r²SCAN gives LaCu2GeP (No. 129) a theoretical band gap Eg of 0.00 eV.
r²SCAN+U gives Fe3O4F2 (No. 12) an elastic tensor component C11 of 252 GPa, an elastic tensor component C12 of 73.6 GPa, an elastic tensor component C13 of 120 GPa, an elastic tensor component C22 of 406 GPa, an elastic tensor component C23 of 81.4 GPa and an elastic tensor component C33 of 276 GPa.
r²SCAN predicts that CaPt4Bi (F-43m) has an absorption cross section per unit volume of a small sphere in water from 400 to 700 nm of 14 μm²/μm³ and an absorption cross section per unit volume of a small sphere in water from 700 to 1350 nm of 3.8 μm²/μm³.
r²SCAN gives RuCu3Zn4 (No. 123) a shear modulus of 47.3 GPa, a Young's modulus of elasticity of 128 GPa, a Poisson's ratio ν of 0.36, a density of 9.05 g cm⁻³, a bulk modulus −V(∂P/∂V) of 150 GPa and an A^U of 6.9.
In experiments on C4H4Br2CuN8O6 (P21/c), the volume is 11.94 Å³/atom (298 K, diffraction). r²SCAN+rVV10 predicts that C4H4Br2CuN8O6 (No. 14) has an atomic volume of 11.4 Å3/atom.
r²SCAN gives ZrMnAl (No. 38) an average QTAIM charge of Zr of 1.11 e, an average QTAIM charge of Mn of -0.77 e and an average QTAIM charge of Al of -0.33 e.
r²SCAN predicts that Ba2CaPt2 (No. 71) has a ρ × λ (worst axis) of 34.1 ×10⁻¹⁶ Ω m².
r²SCAN predicts that BaIr (P63/mmc) has a width of the energy range where the principal components of Re ε differ in sign of 1.49 eV and a ⟨ε2^inter⟩ (800–2500 nm) of 7.7.
r²SCAN+U predicts that Mn5(AsO4)3Cl (No. 176) has a mh* (∥ c) of 0.44 m₀.
r²SCAN gives Y4Ga2Ge5 (No. 10) a ρ × λ (worst axis) of 31.3 ×10⁻¹⁶ Ω m².
r²SCAN+U predicts that CuTcF7 (C2/c) has a net magnetic moment μ of 0.00 Bohr magnetons per atom.
r²SCAN predicts that ScPd2Au (No. 59) has a ρ × λ (worst axis) of 18.4 ×10⁻¹⁶ Ω m².
r²SCAN predicts that Nd3Sb5O12 (No. 217) has an incompressibility of 64 GPa.
r²SCAN predicts that Ba5Sb (No. 12) has a theoretical band gap Eg of 0.00 eV.
r²SCAN gives Ca2ScIrO6 (No. 14) a formation energy per atom of -2.64 eV per atom.
r²SCAN predicts that Na3PaGe2S6 (No. 12) has a mean Na Bader volume of 9.4 Å³, a mean Pa Bader volume of 18.8 Å³, a mean Ge Bader volume of 17.0 Å³ and a mean S Bader volume of 30.5 Å³.